Calculated properties

* K2GeBr6 (I4/m, No. 87): DFT (LDA) volume 28 Å³ per atom
* ordered Co2Si0.5Ge0.5 (Pmc21, No. 26): hybrid DFT (HSE06) (remark: doubtful: the cell isn't fully relaxed) volume 12 Å³ per atom
* CoNiPt6 (I4/mmm, No. 139): MACE-MPA-0 (machine-learned potential) volume 15 Å³ per atom
* SrRuO3 (Imma, No. 74), biaxial ε∥ = -2%, (010) plane: DFT (r2SCAN) volume 12 Å³ per atom [experimental value: unstrained SrRuO3 (Pnma): volume = 12.08 Å³/atom (diffraction)]
* C12H12Cl4CuN2 (P-1): r2SCAN+D3(BJ) volume 11 Å³ per atom [experimental value: volume = 11.58 Å³/atom (273 K, diffraction)]
* Y3Ni2MnAl3 (P-62m), -1.5% biaxial strain in the (0001) plane: DFT-PBEsol volume 18 Å³ per atom
* La2YNi9 (R-3m, No. 166): DFT (r2SCAN) volume 15 Å³ per atom
* WMo2TiSe8 (P3m1, No. 156), under uniaxial strain of +2.4% in the [11-20] direction: GFN1-xTB (tight binding) (remark: doubtful: it relaxed to a cell whose proportions differ from the given one's by over 8%) volume 20 Å³ per atom
* Ba2Pb4HfO8 (I4/mmm, No. 139), at 9 gigapascals: DFT-PBEsol volume 17 Å³ per atom
* CsIH6 (R-3m, No. 166): DFT (r2SCAN) volume 19 Å³ per atom
* CsK2TlCl4 (P2/m, No. 10): SCAN volume 34 Å³ per atom
* NbW2Al6 (C222, No. 21): PET-MAD-S 1.6 (machine-learned potential) volume 16 Å³ per atom
* TaNb2WCo8 (P3m1): MACE-MPA-0 (machine-learned potential) volume 13 Å³ per atom
* Li2MgY3S6 (C2/m, No. 12): hybrid DFT (HSE06) volume 20 Å³ per atom
* Rb2TiWN4 (I-4): DFT (r2SCAN) volume 19 Å³ per atom
* La3Te4 (I-43d): DFT (LDA) volume 30 Å³ per atom [experimental value: volume = 31.88 Å³/atom (diffraction)]
* Co6Al (R-3, No. 148), at 1.5 gigapascals: DFT (r2SCAN) volume 11 Å³ per atom
* Ti2PdNiSi4 (Pm, No. 6), under uniaxial strain of -1.2% in the [010] direction: hybrid DFT (HSE06) volume 14 Å³ per atom
* DyIBr (P21/m, No. 11): HSE06+D3(BJ) volume 36 Å³ per atom
* ordered Cd0.25Hg0.75S (P-43m, No. 215), biaxial ε∥ = +3%, (110) plane: Stillinger-Weber (force field) volume 26 Å³ per atom
* CClF3 (Cmc21, No. 36), at 6 gigapascals: HSE06+D3 volume 12 Å³ per atom
* SrBa2YTe4 (P2/m, No. 10): MACE-MPA-0 (machine-learned potential) volume 38 Å³ per atom
* UAsTe (P4/nmm, No. 129), biaxial ε∥ = +1.5%, (001) plane: AM05 volume 24 Å³ per atom [experimental value: unstrained UAsTe (P4/nmm): volume = 25.36 Å³/atom (diffraction)]
* Co4Pd (I4/mmm), +1.5% biaxial strain in the (100) plane: DFT-PBEsol volume 12 Å³ per atom
* Ta4ReWTiMn (Pmm2): DFT (r2SCAN) volume 16 Å³ per atom
* Hf8GaN4 (I4/m, No. 87): MACE-MPA-0 (machine-learned potential) volume 15 Å³ per atom
* TiVIr6 (P-6m2): DFT (r2SCAN) volume 14 Å³ per atom
* DyRuNi (Imma, No. 74), biaxial ε∥ = -3.6%, (100) plane: PET-OMat-S (machine-learned potential) volume 16 Å³ per atom
* Hf4N (Cmce, No. 64), at 7.5 gigapascals: MACE-MPA-0 (machine-learned potential) volume 18 Å³ per atom
* RbNa2Cu3P2 (R-3m, No. 166): DFT-PBEsol volume 20 Å³ per atom
* TaSn3SSe7 (P3m1, No. 156), biaxial ε∥ = +0.5%, (0001) plane: HSE06+D3(BJ) volume 23 Å³ per atom
* Fe4C3O (R-3m): hybrid DFT (HSE06) (remark: doubtful: the cell isn't fully relaxed) volume 9 Å³ per atom